We ran PET-MAD-S 1.6+D3(BJ) (machine-learned potential) on C10H8N2S2 (No. 14) (at 4.5 GPa) and found that its volume is 8.7 Å³ per atom. When C10H8N2S2 (P21/c) at ambient pressure is measured, the volume is 10.94 Å³/atom (153 K, diffraction).

When Al5Ni3PtIr (No. 99) is calculated with r2SCAN meta-GGA, the volume is 12.6 Å³ per atom.

When Ga2In2B4AsP7 (No. 1) (P1 order with 25% unlike pairs) is calculated with PET-OMat-S (machine-learned potential), the volume is 17.1 Å³ per atom.

We ran vdW-DF2 on Sc2Ru4GaTl (P4/mmm) and found that its volume is 17.5 Å³ per atom.

When B2S2O9 (No. 5) (at 3 GPa) is calculated with r2SCAN+D3(BJ), the volume is 9.8 Å³ per atom.

We ran DFT (PBEsol) on Mn4MoTi3 (No. 69) and found that its volume is 12.7 Å³ per atom.

We ran HSE06 hybrid DFT on Na3GaI4 (I4/mmm) (-1.5% uniaxial strain along [110]) and found that its volume is 34.7 Å³ per atom.

When Cu2AuGeTe4 (No. 39) is calculated with SevenNet-0 (machine-learned potential), the volume is 28.2 Å³ per atom.

When ZrSrSeO6 (No. 149) is calculated with DFT (PBEsol), the volume is 13.9 Å³ per atom.

We ran DFT-LDA on Ga2Au3Sr (No. 191) and found that its volume is 19.8 Å³ per atom.

We ran optB88-vdW on Ag3POS3 (No. 8) and found that its volume is 20.4 Å³ per atom.

When RuIrCu3Al5 (Cm) is calculated with HSE06 hybrid DFT, the volume is 14.2 Å³ per atom.